DFT results

Q: What does r2SCAN meta-GGA give for ordered Si0.5Ge0.5 (space group Imm2)?
A: The lowest optical phonon at the zone centre (negative if imaginary) is 108.4 cm⁻¹.

Q: What does HSE06 hybrid DFT give for MgIr2Sn2 (space group P-3m1) ((11-20) biaxial strain, ε∥ = +1.5%, ε⊥ = 0)?
A: The density of states within about 0.2 eV of the Fermi level is 0.323 states/eV per atom, the energy relative to the unstrained cell is 9.030 meV/atom and the mean in-plane stress, positive in tension is 4.884 GPa.

Q: What does rVV10 give for Hf2SnPtSe8 (space group P2/m) (-1.2% uniaxial strain along [100])?
A: The computed band gap is 0.0 eV.

Q: What does DFT (PBEsol) give for Ba4ZnBi5 (space group C2/m)?
A: The transverse speed of sound in a polycrystal is 1.354 km/s and the elastic Debye temperature is 136.5 K.

Task: estimate the DFT (PBEsol) result for KO (space group C2/m) (remark: without LO-TO splitting).
Answer: top optical phonon 858 cm⁻¹
In the lab, KO (Cmce) shows a highest zone-centre phonon of 762 cm⁻¹ (powder, Raman).

Task: estimate the HSE06 hybrid DFT result for BaFeSeO6 (space group P312) (at the lattice parameters of BaFeTeO6) (remark: doubtful).
Answer: largest spin moment on one atom 2.148 μB

Task: estimate the PBEsol+SOC result for AlZrSiN (space group P6_3mc).
Answer: density of states within about 0.2 eV of the Fermi level 0.575 states/eV per atom

Q: What does SCAN+rVV10 give for InAl2P2As (space group Imm2) (remark: doubtful)?
A: The hole mass (harmonic mean over directions) is 0.523 m_e.

Q: What does optB88-vdW give for BaSrCu2As2 (space group P-3m1)?
A: The energy of formation is -0.9 eV per atom.

Q: What does DFT (PBEsol) give for ordered Hg0.2Mg0.8S0.4Te0.6 (space group R3m)?
A: The mean electron mass is 0.10 electron masses.

Q: What does PET-MAD-S 1.6 (machine-learned potential) give for Ba2CaLaSb2 (space group P-4m2) (at the lattice parameters of Ba2CaScSb2) (remark: without LO-TO splitting)?
A: The top optical phonon is 179 cm⁻¹.

Task: estimate the r2SCAN meta-GGA result for wolframite-type MgMoO4 (space group P2/c) (at 4 GPa).
Answer: volume 11 Å³ per atom
In the lab, MgMoO4 (C2/m) at ambient pressure shows a volume of 13.23 Å³/atom (293 K, diffraction).

Q: What does HSEsol give for Mg3Y3AuSi2 (space group P-62m)?
A: The computed band gap is 0.0 eV.

Task: estimate the r²SCAN+SOC result for Ti4CN3 (space group Cmmm).
Answer: volume 10 Å³ per atom

Task: estimate the DFT (PBEsol) result for Mo6PtAg (space group Pm-3).
Answer: density of states within about 0.2 eV of the Fermi level 0.877 states/eV per atom, shear modulus (Hill average) 84.04 GPa, Young's modulus (Hill average) 228.2 GPa, elastic constant C11 486.5 GPa, elastic constant C12 157.0 GPa and elastic constant C44 51.64 GPa

Q: What does r²SCAN-L give for ordered Mg0.4Zn0.6S0.2Te0.8 (space group R3m)?
A: The volume is 28 Å³ per atom.

Task: estimate the Tersoff (force field) result for wurtzite GaAs (space group P6_3mc) (-1.5% equibiaxial strain in (11-20)).
Answer: volume 22 Å³ per atom
In experiments on unstrained GaAs (F-43m), the volume is 22.59 Å³/atom (diffraction).

Task: estimate the DFT-LDA result for WC-type NbN (space group P-6m2).
Answer: density of states within about 0.2 eV of the Fermi level 0.129 states/eV per atom

Q: What does mBJ give for Mg3BN3 (space group P4/mmm) (-1% uniaxial strain parallel to [001])?
A: The computed smallest direct gap is 1.262 eV.

Task: estimate the DFT (PBEsol) result for TaWGeSi3 (space group P4mm) (+1.6% equibiaxial strain in (100)) (remark: without LO-TO splitting).
Answer: top optical phonon 368 cm⁻¹

Q: What does r2SCAN meta-GGA give for Hf2Si (space group I4/mcm) (+2.4% equibiaxial strain in (001))?
A: The volume is 19 Å³ per atom.

Q: What does r2SCAN meta-GGA give for TiNi (space group Pnma) (at the lattice parameters of TiIr) (remark: doubtful: the average over energy may be far from the value at the Fermi level itself, and can even change the other way)?
A: The density of states within about 0.2 eV of the Fermi level is 0.826 states/eV per atom.

Q: What does MACE-MPA-0 (machine-learned potential) give for V2Ir3Ga (space group P4/mmm)?
A: The lowest optical phonon at the zone centre (negative if imaginary) is 46.49 cm⁻¹.

Q: What does r²SCAN+rVV10 give for Co3PtGeSi3 (space group R3)?
A: The computed band gap is 0.0 eV.

Task: estimate the PET-MAD-S 1.6 (machine-learned potential) result for A15 Mo3Sn (space group Pm-3n) (+1.6% equibiaxial strain in (110)) (remark: without LO-TO splitting).
Answer: top optical phonon 231 cm⁻¹

Q: What does r2SCAN meta-GGA give for SrPt2In2 (space group I4/mmm)?
A: The energy of formation is -0.8 eV per atom.

Task: estimate the r²SCAN+D3(BJ) result for HfZr2Pd (space group P4/mmm).
Answer: volume 20 Å³ per atom

Q: What does rev-vdW-DF2 give for ordered Cd0.6Zn0.4Se0.6S0.2Te0.2 (space group Cm) (-1% uniaxial strain parallel to [010])?
A: The volume is 27 Å³ per atom.

Q: What does r2SCAN meta-GGA give for CdVPd2 (space group P4/mmm)?
A: The volume is 15 Å³ per atom.

Q: What does HSEsol give for TaV2S6 (space group R-3)?
A: The largest spin moment on one atom is 1.485 μB.

Task: estimate the RPA@r²SCAN result for CsKO (space group R3m) (remark: doubtful: it includes the strain energy of another functional's geometry).
Answer: energy of formation -1.1 eV per atom

Task: estimate the HSE06 hybrid DFT result for MgPt6Pd (space group Fm-3m).
Answer: volume 15 Å³ per atom